First-principles data

unsupported 6-cation-layer (001) slab cleaved from ferroelectric o-Hf$_{0.5}$Zr$_{0.5}$O$_2$ (Pca21), [001] polar axis, alternating Hf/Zr cation planes, OH⁻ adsorption on the positive face and H⁺ adsorption on the negative face, 1 of each per 53 Å² (1×2) cell; r2SCAN+rVV10 (remark: not checked against measurements); mean bond length in cation layer 1 (counted from the polarization's positive face): 2.075 Å; mean bond length in cation layer 2 (counted from the polarization's positive face): 2.136 Å; mean bond length in cation layer 3 (counted from the polarization's positive face): 2.128 Å; mean bond length in cation layer 4 (counted from the polarization's positive face): 2.147 Å; mean bond length in cation layer 5 (counted from the polarization's positive face): 2.148 Å; mean bond length in cation layer 6 (counted from the polarization's positive face): 2.065 Å
IrF$_6$–purge–SiH$_3$CH$_3$–purge sequence for thermal ALD of IrSi on the Si-terminated IrSi(011) substrate (lattice constants b < a < c), doses: 10 Pa for 2 s then 100 Pa for 10 s, with 5 s purges; a mean-field microkinetic model on RPBE//rev-vdW-DF2 (worse than guessing on published processes) (remark: this model missed its lab check; depends on steps whose barriers are unknown; some by-products' volatility is assumed; saturation is unsure, as dense layers rebuild the surface; self-limited growth, off the film's composition; the amount may depend on the film's assumed reach); net Ir growth per cycle (200 °C): 2.5 atoms/nm²; net Si growth per cycle (200 °C): 0.66 atoms/nm²; net Ir growth per cycle (400 °C): 12 atoms/nm²; net Si growth per cycle (400 °C): 18 atoms/nm²
InSb (F$\bar{4}$3m, #216), coherent (111) twin boundary, rotational twin, 3% out-of-plane tensile strain, constant-stress energetics (work against the stress included); HSE06 on r2SCAN geometries (remark: not checked against measurements; the cell has little or no gap); fault energy: 13.0 mJ/m²
IrOCl$_2$⁺ formation from gas-phase IrO$_2$Cl$_2$ (e⁻ + IrO$_2$Cl$_2$ → IrOCl$_2$⁺ + O + 2e⁻); B2GP-PLYP-D3(BJ)//ωB97X-D3(BJ) (remark: not checked against measurements; spin-contaminated); thermochemical threshold energy at 0 K: 12.52 eV
polar orthorhombic (space group No. 29) ZrO$_2$ co-substituted with Gd (6.25% of cation sites) and Ce (3.12% of cation sites) plus compensating O-site vacancies (1.56% of O sites), zero stress, one Zr$_{29}$Gd$_2$CeO$_{63}$ SQS supercell, best unconstrained minimum-energy path found for switching 32 f.u.; r2SCAN+rVV10 (remark: 4f levels left out); volume per cation site (at the transition state): 34.64 Å³; calculated band gap (at the transition state): 2.19 eV
slab model of the tetragonal HfO$_2$ (100) surface (P42/nmc, free-standing, 8 cation layers), indexed using lattice constants 3.6 × 3.6 × 5.2 Å, double-sided O adsorption as peroxo species, +1 O per face per lateral cell of 37 Å²; r2SCAN+rVV10 (remark: not checked against measurements; it may have no barrier to the lower form; only metastable); effective coordination number in cation layer 1 (counted from the surface, mean of both faces): 5.7; effective coordination number in cation layer 2 (counted from the surface, mean of both faces): 7.2; effective coordination number in cation layer 3 (counted from the surface, mean of both faces): 7.1; effective coordination number in cation layer 4 (counted from the surface, mean of both faces): 6.8
amorphous phase of In-Ga-Zn-O with 1:3:2 cation stoichiometry, O atom (bonded to 1 In, 1 Ga and 1 Zn; 3.25 Å from the defect) at interstitial H (charge +1; as a hydroxyl; nearest metals Ga at 2.5 Å, Zn at 2.6 Å, Zn at 2.6 Å, Zn at 2.7 Å and Zn at 2.7 Å); r2SCAN meta-GGA (remark: such values missed their lab check; a learned potential made the glass); quadrupole coupling C_Q of ¹⁷O: 5.40 MHz; field-gradient asymmetry η: 0.33
gaseous TaCl2I, name: dichloroiodotantalum; r2SCAN-D4//ωB97X-D3(BJ) (remark: the singlet is spin-contaminated, so the true gap may differ much; a ground state's spin is unsure); electronic energy of the singlet relative to the triplet: 0.07 eV
N$_2$O(ads) on clean Ir(111), coverage 0.98 per nm², reacted: split into N2 (on Ir) and O (on Ir), 1 N-O bond opened; vdW-DF2 (remark: the same calculation in r2SCAN+rVV10 missed its lab check; other products may be lower); reactive adsorption energy from the gas (negative if exothermic): -2.74 eV
HCO* → CH* + O* on W(110); RPBE//rev-vdW-DF2; activation barrier from the adsorbed reactant: 0.18 eV
gaseous GeCl3(NSi2H6), NSi2H6: disilylamido; PBE0-D3(BJ); dipole moment: 1.61 D; HOMO energy: -8.25 eV; calculated HOMO-LUMO gap: 6.41 eV; zero-point energy: 161.5 kJ/mol; standard entropy at 298 K: 460 J/(mol K); harmonic wavenumber of the strongest infrared band: 923 cm-1
[OsO$_4$(OH)]⁻ in aqueous solution, five-coordinate TBP, S = 0; B3LYP-D4/C-PCM with no outer waters; shortest bond length from Os to oxo: 1.726 Å; longest bond length from Os to oxo: 1.738 Å; bond length from Os to hydroxide: 2.132 Å
Σ17 (530)[001] symmetric tilt grain boundary in bcc Nb; r2SCAN meta-GGA; shortest Nb-Nb distance: 2.57 Å
adsorbate-free Rh (111) facet, C atom (in C2H5; bonded to 2 H and C, and to 2 Rh of the surface; one of 2 alike) of reacted GaEt3 (split into C2H5Ga (on Rh) and 2 × C2H5 (on Rh)), θ = 1.01 nm⁻²; r2SCAN ΔSCF on r2SCAN+rVV10 geometries (remark: its lab check passed, but had no case like this; other products may be lower); core-level C 1s binding energy (from the Fermi level, calibrated to one measured line): 283.88 eV
amorphous InGaZnO$_4$ generated with a cooling rate of 270 K/ps, In atom (bonded to 5 O at 2.07 to 2.36 Å), no defects, quench #1; r2SCAN meta-GGA (remark: such values missed their lab check, which had only other elements; a learned potential made the glass; the sign means little, as η is near 1); quadrupole coupling C_Q of ¹¹⁵In: -123 MHz; field-gradient asymmetry η: 0.94
(Al, Ta) co-doped rutile TiO$_2$ with 1 Al and 1 Ta on Ti sites in 8 formula units, lowest-energy config. found, fully strained (101) epi film on SnO$_2$, SG P1; r2SCAN+rVV10 (remark: not checked against measurements; for one orientation of the dopants); strain energy relative to the stress-free cell: 121.8 meV per formula unit; mean in-plane stress (positive if tensile): 12.2 GPa; strain imposed on the film's plane through the basal lattice constant (positive if tensile): 3.64 %; strain imposed on the film's plane through lattice constant c (positive if tensile): 8.25 %
amorphous phase of In-Ga-Zn-O with 4:2:3 cation stoichiometry, In atom (bonded to 5 O at 2.02 to 2.33 Å), no defects, quench #3; r2SCAN meta-GGA (remark: such values missed their lab check, which had only other elements; a learned potential made the glass); quadrupole coupling C_Q of ¹¹⁵In: 193 MHz; field-gradient asymmetry η: 0.40
H$_2$O adsorbed on Si-terminated CoSi$_2$(111) precovered with 10.8 O per nm², in-plane cell area 1.12 nm²; RPBE//rev-vdW-DF2 (remark: the same calculation in rev-vdW-DF2 missed its lab check on clean surfaces; the surface itself rearranges; the layer rearranges into a lower form than its reference; the layer has a lower arrangement that the search missed; may include a further rebuilding of the surface); adsorption energy (negative if bound): -0.44 eV; change in adsorption energy from the clean surface (positive if weaker): -0.41 eV
L12 LaSn3 (Pm-3m); r2SCAN meta-GGA (remark: not checked against measurements; the lattice has imaginary phonons at 295 K in one or more functionals); electron-phonon coupling constant λ: 1.21; transport electron-phonon coupling constant λ_tr: 1.27; logarithmic average phonon energy ω_log: 7.55 meV [measured: electron–phonon coupling constant 0.8 (by McMillan's formula, experimental value quoted from Toxen et al.)]
scission of the Si-N bond of SiF$_3$-N(SiH$_3$)$_2$ (a Si3N4 model cluster) by H$_2$PO$_4$⁻ in aqueous solution, explicit solvation by 3 further H2O, 1 mol dm⁻³ etchant, by an associative mechanism; ωB97M-V/SMD//B3LYP-D4 (remark: this method missed its lab check); Gibbs energy of the reactant complex relative to the separated reactants (25 °C): 27.2 kJ/mol; Gibbs energy of the first transition state relative to the separated reactants (Si-O forms, 25 °C): 34.1 kJ/mol; Gibbs energy of the first intermediate relative to the separated reactants (adduct, 25 °C): 33.6 kJ/mol; Gibbs energy of the second transition state relative to the separated reactants (H transfer, 25 °C): 33.9 kJ/mol; Gibbs energy of the second intermediate relative to the separated reactants (adduct, 25 °C): -22.5 kJ/mol; Gibbs energy of the third transition state relative to the separated reactants (Si-O forms, 25 °C): 8.5 kJ/mol
gaseous trimethylaluminium dimer (Al2Me6), C atom (bonded to 3 H and Al; one of 4 alike), in the isolated-molecule limit; RPBE ΔSCF on r2SCAN+rVV10 geometries (remark: its lab check passed, but lacked some of these elements); core-level C 1s binding energy (from the vacuum level, calibrated to one measured line): 289.18 eV; core-level C 1s binding-energy shift (relative to C bonded to 4 H in gaseous CH4): -1.66 eV
diamond cubic Si, Zn$_\text{Si}$–Zn$_\text{Si}$ complex, charge +1, spin 1/2, about C2h symmetry, nucleus: Si with 3 Si at 2.33 to 2.36 Å and 1 Zn at 2.41 Å, 4.05 Å from the atom with the most spin, mean of 4 alike; HSE06 hybrid DFT (remark: probably depends on the cell's size; sensitive to the k-mesh; rough, as it's sensitive to the k-mesh; the isotropic part lacks core polarization); principal ²⁹Si hyperfine value (smallest in size): -1.15 MHz; principal ²⁹Si hyperfine value (middle in size): -1.46 MHz; principal ²⁹Si hyperfine value (largest in size): -17.2 MHz
gaseous IrHF5; ωB97X-D3(BJ); dipole moment: 2.10 D
BN (F-43m), O on N's site, charge +1, no free-carrier scattering, 1e20 defects/cm³; PBEsol (partly with r2SCAN force constants) + T-matrix and Boltzmann transport (remark: the same calculation in r2SCAN missed its lab check on dopants that give free carriers); mean phonon-defect scattering rate from the mass change alone (3 THz): 0.00059 ns⁻¹; mean phonon-defect scattering rate from the mass change alone (4 THz): 0.0019 ns⁻¹; mean phonon-defect scattering rate from the mass change alone (6 THz): 0.011 ns⁻¹; mean phonon-defect scattering rate from the mass change alone (8 THz): 0.037 ns⁻¹; mean phonon-defect scattering rate from the mass change alone (12 THz): 0.27 ns⁻¹; mean phonon-defect scattering rate from the mass change alone (16 THz): 1.3 ns⁻¹